Formula; Symmetry; System; Theory; Average volume per atom [A^3/atom]; measured
GeNi₉; Cmmm; -; r2SCAN; 10.8; -
CuO; P21/c; -; r2SCAN+U; 10.4; CuO (C2/c): volume = 10.13 Å³/atom (diffraction)
Br₇GePtSm; Ibam; -; r2SCAN+rVV10; 35.7; -
Sr4Ni3C5; C2/m; no spin; r2SCAN; 18.8; -